Cu3Au-type Pd3Sn
functional: HSEsol
calculated bandgap: 0.00 eV

Ca3Mg3Ge2O2 (space group No. 42)
functional: MACE-MPA-0 (machine-learned potential)
ΔH_f: -1.38 eV/atom

SrBeAsH (space group No. 156)
functional: r2SCAN
⟨ε_∞⟩: 7.741
orientationally averaged refractive index in the long-wavelength limit: 2.782

zinc telluride, -1% biaxial strain in the (001) plane
functional: PET-MAD-S 1.6 (machine-learned potential)
E_strain: 1.226 meV atom⁻¹
average in-plane stress (tensile positive): -0.677 GPa

aluminum antimonide (space group No. 194), +2% biaxial strain in the (0001) plane
functional: PBEsol
remark: doubtful
E_strain: 4.645 meV atom⁻¹

CdInGaTe2S2 (space group No. 1), on the lattice of ZnInGaTe2S2
functional: PBEsol
calculated minimum direct band gap: 0.897 eV

RuRh2Al3 (space group P4/mmm)
functional: AM05+SOC
ΔH_f: -0.96 eV/atom

CsKLi2Cl4 (cesium potassium lithium chloride) (space group No. 65)
functional: r2SCAN
density: 2.281 g/cc
average nearest-neighbor distance ⟨d_NN⟩: 3.037 Å
lattice parameter a: 8.828 Å
unit-cell parameter b: 12.40 Å
c-axis lattice parameter: 4.357 Å
mean nearest-neighbour (NN) distance of potassium for a coordination number of 6: 2.972 Å

Ti2Co intermetallic (space group No. 139), at 2 GPa
functional: HISS
lowest zone-centre optic mode frequency (negative when imaginary): 242.3 cm⁻¹

Na2CdOTe (space group No. 123)
functional: vdW-DF2
remark: without LO-TO splitting
maximum zone-center phonon frequency (no LO-TO splitting): 305 cm⁻¹

ordered Sc0.75Ga0.25N (space group No. 139)
functional: PET-OMat-S+D3(BJ) (machine-learned potential)
atomic volume: 10.9 Å^3/atom

TiNiCo5 intermetallic (space group No. 123), on the lattice of TiNiPt5
functional: BEEF-vdW
remark: doubtful
magnetic moment per atom: 1.15 μB/atom

Mn2FeNi intermetallic (space group No. 25)
functional: MEAM (force field)
atomic volume: 11.9 Å^3/atom

LaZrCo2Ga2 intermetallic (space group No. 164)
functional: r2SCAN
lowest zone-centre optic mode frequency (negative when imaginary): 90.55 cm⁻¹

YTiNO2 (space group No. 24)
functional: MACE-MPA-0 (machine-learned potential)
shear modulus (VRH average): 84.54 GPa
Hill Young's modulus E_H: 220.7 GPa
Poisson's ratio ν_H in the Hill approximation: 0.305
longitudinal sound speed in the polycrystalline material: 7.679 km/s
polycrystalline transverse sound velocity: 4.066 km/s
Θ_D (elastic): 593.1 K

Mg3TiAg4 intermetallic (space group No. 123), on the lattice of Mg3ScAg4
functional: PBEsol
mean density of states in a window of roughly ±0.2 eV centred on E_F: 0.632 states/eV per atom

TiSi3O8 (space group Pmmm)
functional: HSE06
calculated bandgap: 2.73 eV

scandium niobate (space group No. 12)
functional: HISS
calculated bandgap: 5.60 eV
measured: ScNbO4 (monoclinic wolframite-type, P2/c): band gap = 4.8 eV (powder, UV-vis diffuse reflectance)

BaCaZn2Ge2 (space group P-3m1)
functional: PET-OMat-S (machine-learned potential)
incompressibility: 41 GPa

Cs3NaMo2O8 (space group P-3m1)
functional: r2SCAN
remark: doubtful
reciprocal of the direction-averaged inverse hole effective mass: 4.123 m0

Sr2NiGe (strontium nickel germanide) (space group No. 160)
functional: PBEsol
lowest zone-centre optic mode frequency (negative when imaginary): 76.55 cm⁻¹
phonon resistivity ρ_ph perpendicular to c at T = 300 K: 37.13 micro-ohm cm
ρ_ph(300 K) along c: 329.4 micro-ohm cm
electron-phonon coupling parameter: 0.391
electronic MFP λ_e (T = 300 K): 7.732 nm

BaCdO2 (barium cadmium oxide) (space group No. 152)
functional: PET-OMat-S (machine-learned potential)
shear modulus (VRH average): 16.42 GPa
Hill Young's modulus E_H: 45.59 GPa
second-order elastic constant C11: 97.11 GPa
second-order elastic constant C12: 68.41 GPa
second-order elastic constant C13: 49.66 GPa
second-order elastic constant C33: 86.99 GPa

ordered Al0.875In0.125 (space group No. 225)
functional: PBEsol
atomic volume: 17.4 Å^3/atom

ScAgGa intermetallic (space group No. 187), +1.5% uniaxial strain along [1-100]
functional: rSCAN
atomic volume: 18.5 Å^3/atom